Computed values

Calculations on an Al1 As1 Ga1 P1(010) slab (space group Cm, monoclinic) (thickness t = 17.7 Å) with PBE (remark: doubtful: it includes the strain energy of another functional's geometry) yield a surface energy of 0.73 J/m2. With RPBE, we obtain for a 2D sheet of C (remark: doubtful) a work function of 4.23 eV. With r²SCAN, we obtain for a 2H-AlP(10-10) slab (thickness t = 16.7 Å) a surface energy of 0.92 J/m2. Calculations on the cobalt nickel bromide CoNiBr4 (space group C2/m, monoclinic) with rev-vdW-DF2 yield a lattice constant a of 12.34 Å, a lattice constant b of 3.607 Å, a lattice constant c of 6.374 Å, a density of 5.193 g/cm³, a mean distance to the nearest neighbour of 2.537 Å and a β of the conventional cell of 99.63 °. Calculations on the (111) face of Al3Co intermetallic (space group Pm-3m, cubic) (thickness t = 4.3 Å) with PBE yield a density of states within about 0.2 eV of the Fermi level of 0.750 states/eV per atom. With r²SCAN, we obtain for a neutral zinc vacancy (VZn) (site 1 of 3) in 9R-ZnS (space group R3m, rhombohedral) (24-atom supercell, S-rich conditions) (remark: doubtful: it includes the strain energy of another functional's geometry) a formation energy of 2.64 eV. With r²SCAN, we obtain for the (010) face of yttrium rhenium aluminum antimonide Y2Re2AlSb (space group Amm2, orthorhombic) (thickness t = 8.4 Å) a density of states within about 0.2 eV of the Fermi level of 0.542 states/eV per atom. With HSE06@PBE, we obtain for TaNO (space group C2/m) a calculated band gap of 3.52 eV. In the lab, TaNO (C2/m) shows a band gap of 2.03 eV (powder, optical). Calculations on Cu substituting for Zn in ZnAg3 (space group P63/mmc) (16.7% Cu) with PBEsol (remark: doubtful) yield a density of states within about 0.4 eV of the Fermi level of 0.258 states/eV per atom. Calculations on the lutetium tantalum niobium oxide Lu2TaNbO8 (space group P2, monoclinic) with r²SCAN yield a lattice constant a of 5.065 Å, a lattice constant b of 5.386 Å and a lattice constant c of 5.253 Å. Calculations on Ga1 In3 S3 Se1 (space group Pm, monoclinic) with PBE+D3 yield a hole mass (harmonic mean over directions) of 0.241 m_e. With r2SCAN+D3(BJ), we obtain for Sb1 Sc1 Se1 Te2 (space group R3m, rhombohedral) (remark: doubtful) an electron effective mass of 0.35 m_e.